compound & symmetry & experiment & method & formation energy from the elements [eV atom⁻¹] \\
\hline
NpBr4 & I41/amd, No. 141 & NpBr4 (C2/m): formation enthalpy -771.4 kJ/mol (298.15 K, value selected in the NEA critical review) & r²SCAN & -1.7 \\